| Formula | Symmetry | Case | experiment | Functional | Remark | Theoretical energy gap [eV] |
|---|---|---|---|---|---|---|
| monoclinic Sn3Se4(110) slab | C2/m | 3.8-Å-thick slab | - | HSE | - | 0.99 |
| tetragonal CdF2 (cadmium fluoride) | P42/mnm | - | CdF2 (cubic fluorite, Fm-3m): band gap 8.0 eV | HSEsol+SOC | - | 4.82 |
| tetragonal NiCaO | P42/mmc | - | - | r²SCAN | - | 0.00 |
| rhombohedral Ga2InBAs4(11-20) slab | R3m | 5.9-Å-thick slab | - | HSE03 | - | 0.53 |
| monoclinic TiHf2Se6 | C2/m | - | - | MS-B86bl | - | 0.18 |
| rhombohedral NiCoFe3 | R3m | - | - | r²SCAN | not the ground state | 0.00 |
| orthorhombic LaGe (lanthanum monogermanide) | Cmcm | (100)-oriented surface, 11.3-Å-thick slab | bulk LaGe (Pnma): band gap 0 eV (metallic, no gap) | r²SCAN | - | 0.00 |
| tetragonal Bi2CoLa4(100) slab | I4/mmm | 9.9-Å-thick slab | - | r²SCAN | - | 0.00 |
| NiTiSi2 | - | (100)-cut slab, ~11 Å thick, indexed on the ordered crystal's axes, outermost Ti replaced by Ta | - | GGA-PBEsol | - | 0.00 |
| Ru3PtGeSi3 | P4mm | (110) surface, 10.6 Å film | - | SG4 | - | 0.00 |
| monoclinic NiFeSe4 | C2/m | - | - | HSEsol | - | 0.00 |
| tetragonal Al4GaInY2 | P4/mmm | - | - | HSEsol | - | 0.00 |
| AgBSe2 | - | (110) film, about 8 Å thick (on the ordered crystal's own axes), with S for the outermost Se | - | r²SCAN | - | 2.02 |
| tetragonal Ni5Fe(101) slab | P4/mmm | 11.9-Å-thick slab | - | HSE | - | 0.00 |
| Zn2AuPd6 | - | (010)-cut slab, approximately 11 Å in thickness, {001}-oriented with respect to the parent tetragonal axes | - | HSE | - | 0.00 |
| Ge4Si3C | Cm | - | - | HSE | - | 0.00 |
| monoclinic Cu2Pd6Ge(100) slab | C2/m | 8.0-Å-thick slab | - | HISS | - | 0.00 |
| trigonal In2Se (indium(I) selenide) | P-3m1 | (11-20)-oriented surface, 8.1-Å-thick slab | - | HSE | doubtful | 0.40 |
| Ra2ZrO4 | I4/mmm | - | - | GGA-PBEsol | - | 2.92 |
| wurtzite CdO | P63mc | - | CdO (Fm-3m): band gap 0.8 eV | HSE | - | 1.11 |
| Cu4Si2SeS5 | Cm | - | - | MS2 | - | 1.52 |
| monoclinic Co2Ir3Ru2 | C2/m | - | - | vdW-DF-cx | - | 0.00 |
| monoclinic Ga2Ag7Au2 | C2/m | - | - | HISS | - | 0.00 |
| rhombohedral Ga2RaBr6 | R3 | 2D slab, 2L | - | HSE06+D3(BJ) | - | 4.33 |
| monoclinic Pd6MgLiSr6 | C2/m | - | - | HSE | - | 0.00 |
| tetragonal CdTe (cadmium telluride) | I4/m | - | CdTe (zincblende, F-43m): band gap 1.56 eV (300 K) | r²SCAN | - | 1.31 |
| orthorhombic Hg2CdSeTe2 | Imm2 | - | - | HSE | - | 0.26 |
| tetragonal Pb3SeTe2 | P4/nmm | - | - | HSE | - | 0.89 |
| monoclinic Ge4Sn2SeTe5 | Cm | - | - | HSE | doubtful: the cells may differ in a second way, such as a distortion that only some of them made, so their differences needn't come from the stated change | 0.51 |
| monoclinic Sn4Au2Pd(010) slab | C2/m | 4.2-Å-thick slab | - | HSE12s | - | 0.00 |
| orthorhombic WUC2(100) slab | Pnma | 11.2-Å-thick slab | - | r2SCAN+rVV10+SOC | - | 0.00 |
| hexagonal Zn2CuPdBa4(11-20) slab | P-6m2 | 8.9-Å-thick slab | - | HSE | - | 0.00 |